DFT results

MgS (magnesium monosulfide) in P63mc, In at the Mg position (site 1 of 2), 1 in 16 by LDA (remark: doubtful: the moment doesn't fit the electron count, so bands are partly filled on this k-mesh) => net spin moment of the cell 0.557 μB, largest spin moment on one atom 0.143 μB
Ti2Mo5 in C2/m, (001) surface, 13.9 Å film by EAM (force field) => surface energy 2.57 J/m²
Co3Fe2Ni3 in P-4m2, neutral H at an interstitial site, 32-atom cell by LDA (remark: doubtful) => density of states within about 0.4 eV of the Fermi level 0.968 states/eV per atom
cubic caesium lead bromide in Pm-3m by r2SCAN => volume 42.0 Å³ per atom [observed: volume = 40.45 Å³/atom (diffraction)]
NbP2Ta (010) surface in Pc, 4.7 Å film by PBEsol => mean distance to the nearest neighbour 2.483 Å, distance between the film's outermost nuclei 3.799 Å, shortest distance between two atoms 2.443 Å
TaC, (11-20) film, about 11 Å thick by PBEsol => density of states within about 0.2 eV of the Fermi level 0.609 states/eV per atom
CdTe2Zn in R3m, neutral Zn vacancy, 28-atom cell, from the pure elements by PBE => defect formation energy 2.35 eV
GeN4Si2 in Cc, neutral Si vacancy (site 1 of 2), 28-atom cell, from the pure elements by PET-OMat-S (machine-learned potential) => defect formation energy 9.73 eV
AlAs2Ga3P2 in P3m1, neutral Ga on the As site (site 2 of 2), 32-atom cell, from the pure elements by PBEsol (remark: doubtful) => defect formation energy 1.57 eV
Bi2S3Sb2Te3 in C2/m, sheet, 1 layer by optB88-vdW => mean electron mass 0.13 electron masses
AlIn2N6Sc2Y in C2 by PET-MAD-S 1.6 (machine-learned potential) => energy of formation -1.21 eV per atom
CsCl-type RuTi (110) surface, 8.7 Å film by PBE => mean distance to the nearest neighbour 2.600 Å, distance between the film's outermost nuclei 6.524 Å, shortest distance between two atoms 2.537 Å